crystal, space group, case, theory, remark, result, experiment
SnZnCu2Se4, I-42m, "silicon substituting for tin, substitution level 1/4", LAK, doubtful: it includes the strain energy of another functional's geometry, substitution energy 0.18 eV, -
Au2Nb, P6/mmm, -, r2SCAN+SOC, doubtful: it includes the strain energy of another functional's geometry, energy of formation -0.22 eV/atom, -
SnIrHf(110) surface, F-43m, d_slab = 6.7 Å, PBEsol, -, calculated band gap 0.00 eV, -
P, Amm2, "neutral interstitial hydrogen atom, 24-atom supercell", optB88-vdW, -, calculated widest gap near the Fermi level 0.601 eV; calculated gap between filled and empty levels 0.000 eV, "undoped P (black phosphorus (orthorhombic), Cmce): band gap = 0.33 eV (4.4 K, scanning tunneling spectroscopy)"
Cu3Rh(100) surface, I4/mmm, d_slab = 7.3 Å, vdW-DF3-opt1, -, work function 5.05 eV, -
Ti5In4, I4/mmm, "(110) surface, 21.4 Å film", r2SCAN, -, surface energy 1.66 J/m2, -
TaB2, P-3m1, "lutetium substituting for tantalum, substitution level 1/18", PBEsol, doubtful, substitution energy -1.10 eV, -
MgCoNi2N, P2/m, -, r2SCAN, -, density of states within about 0.4 eV of the Fermi level 0.437 states/eV per atom; spin polarisation near the Fermi level -33.23 %; largest spin moment on one atom 1.501 μB, -
Al3Ga3InAs7, R3m, "neutral antisite arsenic on the aluminum sublattice (site 3 of 3), 42-atom supercell", LDA, -, net spin moment of the cell 0.087 μB; largest spin moment on one atom 0.017 μB, -
Rb2ThSnS4, P2/m, "neutral Th interstitial, 32-atom cell, from the pure elements", HSE06, doubtful: it includes the strain energy of another functional's geometry, defect formation energy -0.91 eV, -
Al6CuRu2, C2/m, -, PBEsol, -, volume 13.9 Å³/atom, -
Eu3B2O6, R-3c, "neutral boron monovacancy, 44-atom supercell, referenced to the pure elements", PBEsol, -, defect formation energy -0.25 eV, -
Au4In3Sb3, P3m1, -, LDA, -, density of states within about 0.4 eV of the Fermi level 0.365 states/eV per atom, -
Ga3Mg, I4/mmm, "lithium substituting for gallium (site 1 of 2), 6.67% Li-doped", optB88-vdW, -, density of states within about 0.4 eV of the Fermi level 0.352 states/eV per atom, -
Y2Lu2As2SbBi, P2/m, -, BEEF-vdW, doubtful: it includes the strain energy of another functional's geometry, energy of mixing from Lu4As2SbBi and Y4As2SbBi in the P2/m structure 2.567 meV/atom, -
Ca2RhIr3Sn4, C222, "Pb substituting for Sn (site 2 of 3), 1 in 12", HSE12s, -, density of states within about 0.4 eV of the Fermi level 0.397 states/eV per atom, -
Sn2HfSc3C2, P3m1, -, PET-MAD-S 1.6 (machine-learned potential), -, shear modulus (Hill average) 68.25 GPa; Young's modulus (Hill average) 164.8 GPa; elastic constant C11 181.0 GPa; elastic constant C12 48.89 GPa; elastic constant C13 44.57 GPa; elastic constant C33 206.9 GPa, -
AuLa2Ge(110) surface, P4/mmm, d_slab = 5.1 Å, PBEsol, -, density of states within about 0.2 eV of the Fermi level 1.033 states/eV per atom, -
inverse spinel In2MgO4, Imma, "copper substituting for magnesium, substitution level 1/4", HSE06, doubtful: it includes the strain energy of another functional's geometry, substitution energy 4.84 eV, -
Cu2AuPd2(001) surface, C2/m, d_slab = 8.6 Å, r2SCAN+SOC, -, density of states within about 0.2 eV of the Fermi level 0.402 states/eV per atom, -
VMoW2Te8, P3m1, "antimony substituting for tellurium (site 3 of 8), substitution level 1/24", rVV10, "doubtful: the moment doesn't fit the electron count, so bands are partly filled on this k-mesh", net spin moment of the cell 2.875 μB; largest spin moment on one atom 0.975 μB, -
AlB2-type YB2, P6/mmm, -, LDA (VWN), -, density of states within about 0.4 eV of the Fermi level 0.347 states/eV per atom, -
Co3Rh3Ir3VTa2, P-1, -, PBEsol, -, density of states within about 0.4 eV of the Fermi level 0.722 states/eV per atom; shear modulus (Hill average) 177.6 GPa; Young's modulus (Hill average) 445.8 GPa; highest zone-centre vibration of the computed cell 265.4 cm⁻¹; energy of mixing from VIrRhCo and TaIrRhCo in the Pmmm structure 12.17 meV/atom; Poisson's ratio (Hill average) 0.255, -
Al2Hf8C3N3, P-3m1, "phosphorus substituting for nitrogen (site 2 of 2), substitution level 1/9", PBEsol, -, density of states within about 0.4 eV of the Fermi level 0.262 states/eV per atom, -
Y4SeS2(11-20) surface, R-3m, d_slab = 7.7 Å, HSE06, doubtful: it includes the strain energy of another functional's geometry, surface energy 1.06 J/m2, -
MnCo3Ga4, P4/mmm, "(110) surface, 3.9 Å film", PBEsol, -, work function 4.68 eV, -
CuAu4Pd3(010) surface, C2/m, d_slab = 10.0 Å, PET-MAD-S 1.6 (machine-learned potential), -, surface energy 1.36 J/m2, -
Ru2PuSi2(100) surface, I4/mmm, d_slab = 8.2 Å, r2SCAN, -, net moment 1.02 μB/atom, -
Fe3MoHf2, R-3m, -, HSE06, not the ground state, density of states within about 0.4 eV of the Fermi level 0.420 states/eV per atom; spin polarisation near the Fermi level 14.77 %; largest spin moment on one atom 2.746 μB, -
Bi2MnMgS4Br2, C2/m, "arsenic substituting for sulfur (4-fold site), substitution level 1/12", SCAN0, not the ground state; doubtful, calculated widest gap near the Fermi level 1.479 eV, -
HgCN2, P21/c, "Zn substituting for Hg, 25% Zn", rVV10, doubtful, mean distance from the doped site to its 2 nearest neighbours 2.065 Å, -
Ni7Fe2(0001) surface, P-31m, d_slab = 12.0 Å, BEEF-vdW, -, net moment 1.11 μB/atom, -